formula  space group  method  atomic volume [A^3/atom]  measured
CH8BeF4LiNO  P21/c  r2SCAN+rVV10  8  volume 8.79 Å³/atom (293 K, diffraction)
TlNdS<sub>2</sub>  No. 166  r2SCAN+rVV10  28  -
GeAs4Se7  P-3m1  r2SCAN+rVV10  23  -
CaFeO<sub>3</sub>  No. 14  r2SCAN+U  11  -
Ti3O3N2  Cm  r2SCAN  11  -
ThOS  P4/nmm  r2SCAN  18  volume 17.62 Å³/atom (100 K, diffraction)
Ca3SiO5  P63mc  r2SCAN  14  Ca3SiO5 (Cm): volume 13.36 Å³/atom (diffraction)
SrTeO<sub>4</sub>  No. 60  r2SCAN  15  volume 15.40 Å³/atom (295 K, diffraction)
Zr4C3  C2/m  r2SCAN  15  -
NiGaO<sub>3</sub>  No. 2  r2SCAN+U  9  -
Ruddlesden–Popper NaPrTiO<sub>4</sub>  -  r2SCAN  13  -
In<sub>2</sub>Te<sub>2</sub>S  No. 44  r2SCAN+rVV10  33  -
Sm<sub>2</sub>Mo<sub>2</sub>C<sub>3</sub>  No. 12  r2SCAN  16  -
SnGe3Te4  Pmn21  r2SCAN+rVV10  29  -
Na2Si2S5  Cmcm  r2SCAN  23  volume 23.18 Å³/atom (diffraction)
YAuOSe  P4/nmm  r2SCAN  18  -
BaY<sub>2</sub>CoO<sub>5</sub>  No. 62  r2SCAN+U  14  volume 13.78 Å³/atom (diffraction)
Nd<sub>3</sub>NS<sub>3</sub>  No. 62  r2SCAN  23  -
beta-OsP<sub>4</sub>  -  r2SCAN  16  -
Pt<sub>2</sub>AuGa  No. 123  r2SCAN  16  -
Ca4ZrTi3Si4O20  P-1  r2SCAN  12  -
SrAg<sub>2</sub>SnSe<sub>4</sub>  No. 23  r2SCAN+rVV10  26  -
LaIrP  No. 109  r2SCAN  21  -
BaCuO2  Cmcm  r2SCAN  16  -